Simulation summary

monoclinic MnSb2S4, (001) biaxial strain, ε = -1.5%; rev-vdW-DF2; net spin moment 0.71 μB per atom
CoPt2NiAl4 (I4mm, no. 107); r²SCAN+rVV10 (remark: doubtful: it includes the strain energy of another functional's geometry); enthalpy of formation -0.83 eV per atom
antimony(III) telluride (Sb2Te3), 2D form, uniaxial Δa/a_0 = +1.6% at fixed transverse dimensions, with a the shortest lattice vector; HSE06@PBE; computed lowest direct bandgap 1.136 eV
lithium scandate (LiScO2) (P41212, no. 92); LDA; atomic volume 12.3 Å³ per atom
NaMnP (P4/nmm, no. 129); revPBE; average DOS within approximately ±0.2 eV of the Fermi level 0.498 states/eV per atom; spin polarisation in the vicinity of the Fermi level -33.58 %; largest local spin magnetic moment μ_spin 1.407 μB [observed: ordered moment 3.63 μB (for Mn, at 15 K, by neutron diffraction)]
HfGeSi2O8 (I-4m2, no. 119); PBEsol; enthalpy of formation -2.59 eV per atom
defect chalcopyrite cadmium gallium telluride; PET-OMAD-S (machine-learned potential); elastic tensor component C44 26.06 GPa; Poisson's ratio (Hill) 0.248; polycrystalline P-wave velocity 3.024 km s⁻¹; polycrystalline transverse sound velocity 1.751 km s⁻¹; Debye temperature from elastic wave velocities 183.6 K
CdI2-type zirconium diselenide; PBE+D3(BJ); enthalpy of formation -1.34 eV per atom
GaAlWO6 (P-421m, no. 113); PET-MAD-S 1.6 (machine-learned potential); arithmetic mean of the Voigt and Reuss shear moduli 124.5 GPa; VRH-averaged elastic modulus E 314.7 GPa; elastic tensor component C11 308.5 GPa; elastic tensor component C12 179.4 GPa; elastic tensor component C13 145.0 GPa; elastic tensor component C33 462.8 GPa
ordered W0.5Mo0.5Te2 (P21/m, no. 11); PBE+D3(BJ); shortest center-to-vertex distance in the W coordination polyhedron 2.716 Å; maximum distance from W to its first-shell neighbors 2.848 Å
Ge5Si7 (P3m1); PET-OMat-S (machine-learned potential); bulk elastic modulus 72 GPa
ZnBi2TiO6 (Amm2); SevenNet-0 (machine-learned potential); enthalpy of formation -1.82 eV per atom